[PBE] ScAlO3 in R32: a-axis lattice constant = 5.108 Å, length of lattice vector c = 13.72 Å, ρ = 3.853 g/cc, ⟨d_NN⟩ = 1.975 Å, Sc–neighbour distance averaged over the 6 closest atoms = 2.121 Å [experiment: ScAlO3 (perovskite, Pnma): density 4.28 g/cm³]
[PBE] InGaNAs in R3m: a-axis lattice constant = 3.812 Å, length of lattice vector c = 18.77 Å, ρ = 5.768 g/cc, ⟨d_NN⟩ = 2.158 Å, minimum nearest-neighbour distance = 1.964 Å
[PBE] tricobalt tetrasulfide in Fd-3m, Te-on-S substitution (TeS), doped with 12.5% tellurium: a-axis lattice constant = 9.428 Å, mean dopant-site bond length (CN = 4) = 2.497 Å, volume change per atom = 4.589 %
[PBE+D3(BJ)] Mo2Se3Te in P3m1, at a (0001) biaxial strain of -3%: a-axis lattice constant = 3.231 Å, length of lattice vector c = 13.13 Å
[r2SCAN] PtPdGeSi in Pmc2_1: a-axis lattice constant = 3.591 Å, unit-cell edge length b = 6.136 Å, length of lattice vector c = 5.665 Å
[PBE] FeSi-type RuSi in P213, Cu substituting for Ru, 1 in 32: a-axis lattice constant = 4.732 Å, mean dopant-site bond length (CN = 13) = 2.691 Å, volume change per atom = -0.250 %
[PBEsol] magnesium metasilicate in C2/m: a-axis lattice constant = 12.53 Å, unit-cell edge length b = 2.902 Å, length of lattice vector c = 5.607 Å
[PBE+D3(BJ)] WMoS4 in P-6m2: a-axis lattice constant = 3.152 Å, length of lattice vector c = 12.10 Å
[r2SCAN] Ti2NbAl9 in P-1: a-axis lattice constant = 5.072 Å, unit-cell edge length b = 5.404 Å, length of lattice vector c = 7.408 Å
[r2SCAN] alpha-germanium nitride, O-on-N substitution (ON) (site 3 of 4), 1/16 substitution: a-axis lattice constant = 8.255 Å, length of lattice vector c = 5.983 Å, mean dopant-site bond length (CN = 3) = 1.913 Å, volume change per atom = 1.847 %
[PBE+D3(BJ)] Bi3SbSe2Te4 in Pm: a-axis lattice constant = 7.405 Å, unit-cell edge length b = 4.271 Å, length of lattice vector c = 10.20 Å, ρ = 7.523 g/cc, ⟨d_NN⟩ = 2.993 Å, β (conventional cell) = 104.1 °
[PBE+D3(BJ)] SiC in C2/m: a-axis lattice constant = 3.778 Å, unit-cell edge length b = 9.657 Å, length of lattice vector c = 3.144 Å
[r2SCAN] In4P2AsSb in P-42m: a-axis lattice constant = 6.115 Å, length of lattice vector c = 6.128 Å
[PBE] rocksalt yttrium nitride: a-axis lattice constant = 4.904 Å, ρ = 5.795 g/cc, ⟨d_NN⟩ = 2.452 Å, Y–neighbour distance averaged over the 6 closest atoms = 2.452 Å [experiment: a = 4.88 Å (X-ray diffraction), density 5.9 g/cm³]
[r2SCAN] MgHgIn4S8 in F-43m, Zn-on-Hg substitution (ZnHg), 1/4 substitution: a-axis lattice constant = 10.84 Å, mean dopant-site bond length (CN = 4) = 2.382 Å, volume change per atom = -1.062 %
[PBEsol] Pd5AlI2, isolated sheet: a-axis lattice constant = 4.025 Å, geometric thickness (center to center of the outermost atoms) = 7.138 Å
[PBE] RuWO5 in Pm: a-axis lattice constant = 3.941 Å, unit-cell edge length b = 3.765 Å, length of lattice vector c = 6.525 Å, ρ = 6.564 g/cc, ⟨d_NN⟩ = 1.895 Å, Ru–neighbour distance averaged over the 6 closest atoms = 1.978 Å
[r2SCAN] Ga5As2Sb3 in R3m: a-axis lattice constant = 4.214 Å, length of lattice vector c = 51.61 Å
[PBEsol] Sc5Al3N8 in Cmm2: a-axis lattice constant = 6.111 Å, unit-cell edge length b = 8.732 Å, length of lattice vector c = 6.107 Å, ρ = 4.257 g/cc, ⟨d_NN⟩ = 2.114 Å, Al–neighbour distance averaged over the 6 closest atoms = 2.118 Å
[PBE] MgZnO2 in P3m1, F-on-O substitution (FO) (next to 3 Mg and 1 Zn), 1/18 substitution: a-axis lattice constant = 3.319 Å, length of lattice vector c = 5.243 Å, mean dopant-site bond length (CN = 4) = 2.192 Å, volume change per atom = 1.873 %
[r2SCAN] cubic spinel cadmium stannate: a-axis lattice constant = 9.222 Å [experiment: a = 9.206 Å (cubic spinel)]
[PBEsol] CoAl5, slab cut parallel to the (001) plane, ≈13-Å-thick layer, film plane {111} in the underlying cubic frame: a-axis lattice constant = 2.812 Å, unit-cell edge length b = 4.726 Å, ⟨d_NN⟩ = 2.573 Å, geometric thickness (center to center of the outermost atoms) = 11.25 Å
[PBEsol] B2 cobalt monosilicide: a-axis lattice constant = 2.761 Å, ρ = 6.862 g/cc, ⟨d_NN⟩ = 2.392 Å, minimum nearest-neighbour distance = 2.392 Å [experiment: CoSi (P213): density 6.58 g/cm³]
[PBEsol] cubic diamond (carbon): a-axis lattice constant = 3.557 Å [experiment: a = 3.567 Å (diamond, natural diamond)]
[PBEsol] Zr3WMo2N6 in R3, Hf-on-Zr substitution (HfZr) (site 2 of 3), doped with 11.1% hafnium: a-axis lattice constant = 5.096 Å, length of lattice vector c = 17.38 Å, mean dopant-site bond length (CN = 6) = 2.253 Å, volume change per atom = -0.170 %
[PBE] WMoSe4, isolated sheet: a-axis lattice constant = 3.321 Å, unit-cell edge length b = 5.753 Å, geometric thickness (center to center of the outermost atoms) = 3.347 Å
[PBEsol] InGaO3 in R-3: a-axis lattice constant = 5.242 Å, length of lattice vector c = 14.12 Å, ρ = 6.897 g/cc, ⟨d_NN⟩ = 1.988 Å, minimum nearest-neighbour distance = 1.958 Å
[PBE] GeSiO4 in C222_1: a-axis lattice constant = 7.179 Å, unit-cell edge length b = 7.186 Å, length of lattice vector c = 7.119 Å, ρ = 2.979 g/cc, ⟨d_NN⟩ = 1.655 Å, minimum nearest-neighbour distance = 1.634 Å
[PBEsol] lanthanum yttrium oxide in P-3m1: a-axis lattice constant = 3.776 Å, length of lattice vector c = 11.82 Å
[r2SCAN] LuScPt2Bi2 in R3m, Zn-on-Pt substitution (ZnPt) (next to 4 Bi, 3 Lu and 1 Sc), 1/8 substitution: a-axis lattice constant = 4.649 Å, length of lattice vector c = 22.86 Å, mean dopant-site bond length (CN = 8) = 2.897 Å, volume change per atom = 1.231 %
[PBEsol] YCo5 in P6/mmm, Zn substituting for Co (6-fold site), 3.33% Zn: a-axis lattice constant = 4.840 Å, length of lattice vector c = 3.892 Å, mean dopant-site bond length (CN = 6) = 2.422 Å, volume change per atom = 0.474 %
[PBE] Zr3Hf3N8 in Imm2: a-axis lattice constant = 6.439 Å, unit-cell edge length b = 6.465 Å, length of lattice vector c = 9.125 Å